Q: What does revPBE give for Lu in P63/mmc?
A: The isotropic shear modulus is 29.8 GPa, the isotropic Young's modulus is 72.9 GPa, the Poisson's ratio (polycrystalline average) is 0.223, the elastic stiffness coefficient c11 is 86.5 GPa, the elastic stiffness coefficient c12 is 28.2 GPa and the elastic stiffness coefficient c13 is 19.7 GPa.
Experimentally, it has a shear modulus of 27.2 GPa (single crystal, Hill average of measured single-crystal constants), a Young's modulus of 68.4 GPa (hcp), a Poisson's ratio of 0.27, a C11 of 90.25 GPa (hcp, single crystal, 77.2 K), a C12 of 32 GPa (hcp, single crystal, 300 K, adiabatic) and a C13 of 28 GPa (hcp, single crystal, 300 K, adiabatic).

Task: estimate the optB88-vdW result for monoclinic cadmium metasilicate in P2₁/c.
Answer: cell parameter a 7.011 Å, b-axis lattice constant 7.329 Å, unit-cell parameter c 15.176 Å and beta 94.69 °
When it is measured, a = 6.946, b = 7.256, c = 15.07 Å (on the paper's own axes).

Task: estimate the BLYP result for Sr2InNbO6 in P21/c.
Answer: heat of formation -2.71 eV/atom

Q: What does revPBE+D3 give for CsHoZnTe3 in Cmcm?
A: The heat of formation is -1.04 eV/atom.

Task: estimate the revTPSS result for monoclinic Bi₃O₄Cl in C2/c.
Answer: cell parameter a 19.257 Å, b-axis lattice constant 5.693 Å, unit-cell parameter c 5.700 Å and beta 106.50 °

Q: What does r2SCANh give for tetragonal potassium trifluorocuprate(II) in I4/mcm?
A: The cell parameter a is 5.831 Å and the unit-cell parameter c is 7.803 Å.
In experiments on it, a = 5.828, c = 7.822 Å (tetragonal distorted perovskite, 78 K).

Q: What does PBEsol give for fcc palladium?
A: The isotropic shear modulus is 52.1 GPa, the isotropic Young's modulus is 144 GPa, the Poisson's ratio (polycrystalline average) is 0.383, the elastic stiffness coefficient c11 is 247 GPa, the elastic stiffness coefficient c12 is 184 GPa and the elastic stiffness coefficient c13 is 184 GPa.
In the lab, Pd (Fm-3m) shows a shear modulus of 43.5 GPa (fcc), a Young's modulus of 123 GPa (polycrystal, conventional grain size), a Poisson's ratio of 0.393 (polycrystal, 291 K, cast), a C11 of 234 GPa and a C12 of 175.2 GPa (280 K).

Task: estimate the r²SCAN result for tetragonal manganese distannide in I4/mcm.
Answer: spin contribution to the Mn magnetic moment 3.62 Bohr magnetons
As measured, MnSn2 (I4/mcm) has an ordered moment of 2.33 μB (tetragonal, for Mn, 4.2 K).

Q: What does vdW-DF3-opt2 give for Cu₁₂Sb₄S₁₃ tetrahedrite?
A: The heat of formation is -0.27 eV/atom.
In the lab, it shows a formation enthalpy of -929 kJ/mol, or -0.332 eV per atom (at 298 K, by electromotive force measurements).

Q: What does LDA give for D022 TaAl3 in I4/mmm?
A: The heat of formation is -0.33 eV/atom.
When it is measured, the formation enthalpy is -95.3 kJ/mol, or -0.247 eV/atom (298 K, Knudsen effusion mass spectrometry).

Q: What does revTPSS give for C15 Laves phase CeIr₂?
A: The magnetization M is 0.00 Bohr magnetons per atom.

Task: estimate the BEEF-vdW result for RhGe in Pnma.
Answer: cell parameter a 5.751 Å, b-axis lattice constant 3.333 Å and unit-cell parameter c 6.545 Å
In experiments on RhGe (Pnma), a = 5.7, b = 3.25, c = 6.48 Å (diffraction, on the paper's own axes).

Task: estimate the PBEsol result for zinc-blende InAs in F-43m.
Answer: B0 56 GPa
Experiment gives InAs (F-43m) a bulk modulus of 58 GPa (cubic).

Q: What does optB86b-vdW give for B20 manganese silicide in P2₁3?
A: The cell volume per atom is 11.4 Å³/atom.
Experimentally, it has a volume of 11.82 Å³/atom (diffraction).

Q: What does vdW-DF-cx give for orthorhombic CaZn₂ in Imma?
A: The cell parameter a is 4.502 Å, the b-axis lattice constant is 7.235 Å and the unit-cell parameter c is 7.426 Å.
In the lab, it shows a = 4.591, b = 7.337, c = 7.667 Å (on the paper's own axes).

Task: estimate the vdW-DF2 result for CsCl-type thallium monobromide in Pm-3m.
Answer: B0 20 GPa
In experiments on it, the bulk modulus is 22.5 GPa (298 K, adiabatic).

Q: What does SCAN give for lacunar spinel GaV₄Se₈ in F-43m?
A: The magnetization M is 0.38 Bohr magnetons per atom.
In experiments on GaV4Se8 (rhombohedral distorted lacunar spinel, R3m), the saturation moment per atom is 0.06538 μB (1.8 K, SQUID magnetometry).

Q: What does B3LYP give for tetragonal cadmium telluromolybdate in P-42₁m?
A: The theoretical minimum vertical gap between the valence and conduction bands is 5.03 eV.
In experiments on it, the band gap is 3.59 eV (tetragonal).

Q: What does AM05 give for γ′-Ni3Al in Pm-3m?
A: The cell volume per atom is 10.9 Å³/atom.

Q: What does PBEsol give for cubic Cu₃CdTi₄O₁₂ in Im-3?
A: The theoretical minimum vertical gap between the valence and conduction bands is 0.48 eV.

Task: estimate the r2SCAN0 result for cubic CsPbCl3 in Pm-3m (on the r2SCAN+rVV10 structure).
Answer: theoretical minimum vertical gap between the valence and conduction bands 3.55 eV

Task: estimate the optB88-vdW result for Sm4GaSbS9 in Aea2 (remark: 4f levels left out).
Answer: theoretical minimum vertical gap between the valence and conduction bands 2.20 eV
Measurements on it find a band gap of 2.23 eV (orthorhombic).

Q: What does r2SCANh give for γ-copper monochloride?
A: The cell volume per atom is 19.4 Å³/atom.
In experiments on it, the volume is 19.90 Å³/atom (diffraction).

Q: What does r2SCAN+D4 give for orthorhombic cupric sulfate in Pnma?
A: The heat of formation is -1.25 eV/atom.
In the lab, it shows a formation enthalpy of -184.36 kcal/mol (chalcocyanite).